Compound & Symmetry & Theory & Remark & Result & measured \\
\hline
ClFPb & Pnma, No. 62 & r²SCAN & - & m*$_h$,a 0.83 m_0; b-axis hole effective mass 1.5 m_0; hole effective mass along the c axis 2.1 m_0 & - \\
YNb(PO4)2(SO4) & Cc & r2SCAN shifted to the HSE06 gap & - & refractive index n along [010] at λ = 589 nm 1.71; RI at 589 nm (3° from the c axis) 1.72; refractive index at 589 nm nearly parallel to a* 1.76 & - \\
Mn3FeO8 & R-3m & r2SCAN+U+rVV10 & - & per-atom electron population of the occupied Mn(3d) states 4.8; barycentre of the filled part of the Mn 3d band referenced to the valence band edge E$_v$ -4.06 eV; per-atom electron population of the occupied Fe(3d) states 5.8; barycentre of the filled part of the Fe 3d band referenced to the valence band edge E$_v$ -3.96 eV; per-atom electron population of the occupied O(2p) states 4.8; barycentre of the filled part of the O 2p band referenced to the valence band edge E$_v$ -3.11 eV & - \\
MnSb$_2$Ti$_5$ & I4/mcm, No. 140 & r²SCAN & - & E$_f$ -0.45 eV/atom & - \\
H$_2$NaNpO$_4$ & P2$_1$2$_1$2$_1$, No. 19 & r2SCAN+U & - & E$_f$ -2.25 eV/atom & - \\
CaCdK$_2$Sb$_2$ & P$\bar{4}$m2, No. 115 & r2SCAN+rVV10 & - & average electron effective mass 0.16 m_0 & - \\
As$_2$CNb$_4$ & Pbam, No. 55 & r²SCAN & - & PDOS(E$_F$) of niobium 4d orbitals per eV per atom of Nb 0.62; PDOS(E$_F$) of carbon 2p orbitals per eV per atom of C 0.073; PDOS(E$_F$) of arsenic 4s orbitals per eV per atom of As 0.017; PDOS(E$_F$) of arsenic 4p orbitals per eV per atom of As 0.11 & - \\
AgK$_2$Pd$_3$ & R$\bar{3}$m, No. 166 & r²SCAN & - & worst-axis resistivity scaling figure of merit ρ$_0$ × λ 54.0 ×10⁻¹⁶ Ω m² & - \\
BaMg2(BO3)2 & P-1 & r²SCAN & - & size of the Mg NMR quadrupolar coupling C$_Q$ 8.84 MHz; highest nuclear quadrupole resonance frequency of magnesium 2.42 MHz; zz component of the B electric-field-gradient tensor in its principal axis system 2.72 ×10²¹ V/m²; B-site field-gradient asymmetry parameter 0.24; size of the B NMR quadrupolar coupling C$_Q$ 2.67 MHz; highest nuclear quadrupole resonance frequency of boron 1.35 MHz & - \\
MnTa$_2$V & P4/mmm, No. 123 & r²SCAN & - & worst-axis resistivity scaling figure of merit ρ$_0$ × λ 11.0 ×10⁻¹⁶ Ω m² & - \\
SbSe$_5$Y$_5$ & C2/m, No. 12 & r2SCAN+rVV10 & - & per-atom electron population of the occupied Y(4d) states 2.0; per-atom electron population of the occupied Sb(5s) states 1.4; centre of gravity of the occupied Sb 5s states with respect to the Fermi energy -10.27 eV; per-atom electron population of the occupied Sb(5p) states 3.9; centre of gravity of the occupied Sb 5p states with respect to the Fermi energy -3.22 eV; per-atom electron population of the occupied Se(4p) states 4.7 & - \\
BaAuSn & Imm2 & r²SCAN & - & E$_f$ -0.81 eV/atom & - \\
Nb$_5$Ta$_2$Ti & I4/mmm, No. 139 & r²SCAN & - & mean Bader effective charge Q$_B$ of Ti 0.91 e; mean Bader effective charge Q$_B$ of Ta -0.18 e; mean Bader effective charge Q$_B$ of Nb -0.11 e & - \\
BiLa$_4$SnTe$_2$ & P2/m, No. 10 & r2SCAN+rVV10 & - & volume 35.1 Å³/atom & - \\
CsI$_6$Ta & C2/c, No. 15 & HSE06 & - & computed direct band gap 1.65 eV; computed band gap with SOC 1.27 eV; computed lowest direct energy gap with spin–orbit effects 1.27 eV & - \\
Cr$_2$GaNi$_9$ & P4/mmm, No. 123 & r²SCAN & - & Cr local moment 2.50 μ_B & - \\
Br$_9$Nb$_3$Tl$_2$ & C2/m, No. 12 & r2SCAN+rVV10 & - & elastic modulus c$_{46}$ -0.8 GPa & - \\
O$_{11}$Zr$_6$ & Pmm2, No. 25 & r²SCAN & - & shear elastic modulus 58.0 GPa; elastic modulus 156 GPa; Poisson ratio 0.35; volumetric mass density 5.95 g/cm³; modulus of hydrostatic compression 168 GPa; elastic anisotropy (universal index) 7.7 & - \\
Ba$_4$RhSb & C2/c, No. 15 & r²SCAN & - & DOS(E$_F$) 0.63 per eV per atom & - \\
Ge$_{10}$Li$_8$Nd$_7$ & Cmmm, No. 65 & r²SCAN & - & volume 20.4 Å³/atom & volume = 20.40 Å³/atom (200 K, diffraction) \\
Fe$_2$In$_3$Zr$_3$ & P$\bar{6}$2m, No. 189 & r²SCAN & - & plasma frequency ω$_p$ 3.03 eV; Fermi velocity v$_F$ (rms) 4.31 ×10⁵ m/s; bulk resistivity × electron mean free path 24.3 ×10⁻¹⁶ Ω m²; smallest principal plasma frequency 2.19 eV; maximum plasma frequency 4.23 eV; figure of merit ρλ along the optimal transport axis 13.1 ×10⁻¹⁶ Ω m² & - \\
Au$_6$HfMg & C2/m, No. 12 & r²SCAN & - & volume 17.7 Å³/atom & - \\
AuGa$_2$Li$_2$Mg$_2$Pd & P$\bar{4}$m2, No. 115 & r²SCAN & - & E$_f$ -0.53 eV/atom & - \\
F$_6$KNaTh & P$\bar{3}$, No. 147 & r2SCAN shifted to the HSE06 gap & - & refractive index n (λ → ∞) 1.48; electronic part of the relative permittivity (ε$_{el}$) 2.18; real part of the complex refractive index at 589 nm 1.48; long-wavelength birefringence 0.010; double refraction for 589 nm light 0.011; Abbe value 98 & - \\
AgBr$_6$ErFr$_2$ & Fm$\bar{3}$m, No. 225 & r2SCAN+rVV10 & 4f levels left out & E_above_hull 0.0 meV atom⁻¹; volumetric mass density 5.76 g/cm³; formation enthalpy with spin-orbit coupling -1.799 eV/atom & - \\
Co$_3$Pd$_4$ & C2/m, No. 12 & r²SCAN & - & E$_f$ 0.04 eV/atom & - \\
La$_2$S$_6$TiV & P2$_1$/c, No. 14 & r²SCAN & - & per-atom electron population of the occupied La(5d) states 1.7; per-atom electron population of the occupied La(4f) states 0.2; barycentre of the filled part of the La 4f band referenced to the valence band edge E$_v$ -2.39 eV; per-atom electron population of the occupied Ti(3d) states 2.6; barycentre of the filled part of the Ti 3d band referenced to the valence band edge E$_v$ -3.58 eV; per-atom electron population of the occupied V(3d) states 3.7 & - \\
Sc$_4$Sn & Imma, No. 74 & r²SCAN & - & magnetic polarization J 0.32 T; spin polarisation at the Fermi level 26 % & - \\
Al$_4$IrPd$_2$ & Cmmm, No. 65 & r²SCAN & - & zz component of the Pd electric-field-gradient tensor in its principal axis system 5.52 ×10²¹ V/m²; Pd-site field-gradient asymmetry parameter 0.60; size of the Pd NMR quadrupolar coupling C$_Q$ 88.1 MHz; highest nuclear quadrupole resonance frequency of palladium 24.9 MHz & - \\
InRuZr$_2$ & P2/m, No. 10 & r²SCAN & - & per-atom electron population of the occupied Zr(4d) states 3.0; centre of gravity of the occupied Zr 4d states with respect to the Fermi energy -2.32 eV; per-atom electron population of the occupied Ru(4d) states 7.3; centre of gravity of the occupied Ru 4d states with respect to the Fermi energy -2.83 eV; per-atom electron population of the occupied In(5s) states 1.1; centre of gravity of the occupied In 5s states with respect to the Fermi energy -6.07 eV & - \\
Cl$_8$Cs$_2$TlU & P2/m, No. 10 & r2SCAN+U & - & effective density of states in the valence band at 300 K 3.2e+20 per cm³; energy separation to the next valence band of the same spin 0.14 eV; depth of the opposite-spin valence-band top below the VBM 0.01 eV & - \\
C10H8Cl3N3OS & P-1 & r2SCAN+rVV10 & - & conduction-band effective mass at 19° from [1$\bar{1}$0] 2.2 m_0; conduction-band effective mass at 10° from [110] 4.8 m_0 & - \\